Computed values

defect chalcopyrite Al2HgS4 (on the lattice of HgGa2S4) was studied in DFT (r2SCAN), where its effective mass of electrons equals 0.28 mₑ.
Within r²SCAN+rVV10, cesium oxide (Cs2O) (space group Pnma) (remark: doubtful: it includes the strain energy of another functional's geometry) is found to have a heat of formation of -1.16 eV per atom. As measured, Cs2O (R-3m) has a formation enthalpy of -345.9 kJ/mol (298 K, thermochemical tables).
platinum nickel germanide (PtNiGe2) (space group Pmn21) (+0.5% biaxial strain in the (001) plane) was studied in DFT-PBEsol, where its volume per atom equals 14.8 Å3/atom.
Within DFT-PBEsol, SnGe3Si2N8 (space group Imm2) (+2% biaxial strain in the (001) plane) is found to have an effective mass of electrons of 0.24 mₑ.